Simulation summary

At the PBE level, spinel cobalt chromite (Fd-3m, #227) shows a volume of 10.4 A^3/atom. Experiment gives CoCr2O4 (Fd-3m) a volume of 10.34 Å³/atom (diffraction). At the r2SCAN+rVV10 level, CaCd(OH)4 (Pm) shows a volume of 9.9 A^3/atom. According to r2SCAN+rVV10, rhombohedral YCuOSe (R-3m, #166) has a volume of 16.6 A^3/atom. According to r2SCAN, orthorhombic VMnGe (Pmmn, #59) has a volume of 14.1 A^3/atom. According to PBE, trigonal SrTc2O8 (P-3m1, #164) (no spin) has a volume of 22.7 A^3/atom. At the r2SCAN+rVV10 level, Hg2BrCl (P213) shows a volume of 34.3 A^3/atom. At the r2SCAN level, hexagonal Ca5Pd9B2Bi2 (P-6m2, #187) shows a volume of 18.7 A^3/atom. According to PBE, cubic ZrIr3B (Pm-3m, #221) has a volume of 14.5 A^3/atom. At the r2SCANh level, tetragonal CaCuN (P4/nmm, #129) (no spin) shows a volume of 12.8 A^3/atom. At the r2SCAN level, orthorhombic Ba3AsTe (Fddd, #70) shows a volume of 49.4 A^3/atom. According to r2SCAN, Ca(ClO4)2 (C2/m) has a volume of 15.5 A^3/atom. Experimentally, Ca(ClO4)2 (Pbca) has a volume of 13.46 Å³/atom (295 K, diffraction). According to PBE, cubic IrSbTe (P2_13, #198) (no spin) has a volume of 22.7 A^3/atom.